Simulation summary

DFT-r2SCAN gives Ge3(BO3)4 [I-43d, cubic] a magnetic moment of 0.00 μB per atom.

r²SCAN, of the electrons alone, at long wavelengths gives ordered In0.5Ga0.25Al0.25P [Pc, monoclinic] a refractive index of 2.971 and a birefringence of 0.061.

DFT-r2SCAN predicts that SrSn3 [P6_3/mmc, hexagonal] has a calculated band gap of 0.00 eV.

DFT-r2SCAN predicts that YSn4As5 [I4/m, tetragonal] has a logarithmic mean energy of the phonons that couple in r2SCAN of 11.6 meV, a London penetration depth without defects of 57 nm, a coherence length without defects in r2SCAN of 331 nm, a spread of the superconducting gap over the Fermi surface in r2SCAN of 25 % and a product of λ and the phonons' mean square energy in r2SCAN of 103 meV².

DFT-r2SCAN gives Ti3CO [P3m1, trigonal] a density of 4.92 g/cm³, a cohesive energy of 6.43 eV/atom and a states at Fermi level of 0.527 per eV per atom.

DFT-HSE06 gives MgCr2O7 [R-3] a calculated band gap of 3.98 eV.

r²SCAN+rVV10 gives LuHCl [P4/nmm, tetragonal] a magnetic moment of 0.00 μB per atom.

DFT-HSE06 predicts that KSnSb [P63mc] has a formation energy of -0.38 eV per atom.

DFT-HSE06 predicts that Pb2HgBr6 [R-3, rhombohedral] has a calculated band gap of 3.23 eV.

r²SCAN+D4 predicts that SbOF [Ama2, orthorhombic] has a magnetic moment of 0.00 μB per atom.

HSE06 with spin-orbit coupling predicts that LuOI [P4/nmm, tetragonal] has a calculated band gap of 4.00 eV.

r²SCAN+rVV10 predicts that SiB3N3H4 [Cm, monoclinic] has a density of 1.47 g/cm³, an energy above competing phases of 16 meV/atom and a cohesive energy of 5.07 eV/atom.

When PbMgF6 (R-3) is measured, the volume is 13.88 Å³/atom (diffraction). DFT-r2SCAN predicts that PbMgF6 [R-3, rhombohedral] has a volume of 13.7 Å³ per atom.

Measurements on BiAlO3 (perovskite, R3c) find a density of 8.201 g/cm³ (from unit-cell volume). DFT-r2SCAN gives BiAlO3 [Amm2, orthorhombic] a density of 8.44 g/cm³ and a cohesive energy of 5.12 eV/atom.

DFT-r2SCAN predicts that Ca3Ni2BN4 [P-4m2, tetragonal] has a formation energy of -0.88 eV per atom.

DFT-HSE06 predicts that Ba4O3(O2) [I4mm, tetragonal] has a calculated band gap of 3.37 eV.

DFT-r2SCAN predicts that PtGeP [P2_13, cubic] has a density of 9.67 g/cm³, an energy above competing phases of 123 meV/atom, a cohesive energy of 4.76 eV/atom and a states at Fermi level of 0.65 per eV per atom.

r²SCAN+rVV10 predicts that TlSiH2Br [P2_1/m, monoclinic] has a magnetic moment of 0.00 μB per atom.

r²SCAN+rVV10, from the optical spectrum predicts that Li2ZnIn [F-43m] has a plasma energy of the free electrons of 7.14 eV.

DFT-HSE06 predicts that LiMn2FeO6 [R3, rhombohedral] has a volume of 9.1 Å³ per atom.

DFT-r2SCAN gives Zr3Nb2Ge3B [Cmcm, orthorhombic] a density of 7.53 g/cm³, an energy above competing phases of 114 meV/atom, a cohesive energy of 6.07 eV/atom and a states at Fermi level of 0.37 per eV per atom.

DFT-r2SCAN gives Mg2TaN3 [Immm, orthorhombic] a magnetic moment of 0.00 μB per atom.

r²SCAN, of the electrons alone, at long wavelengths predicts that KScW2O8 [P-3m1, trigonal] has a refractive index of 1.730 and a birefringence of 0.052.

Experimentally, Y2C (R-3m) has a volume of 22.71 Å³/atom (diffraction). r²SCAN+rVV10 predicts that Y2C electride [R-3m] has a volume of 22.9 Å³ per atom.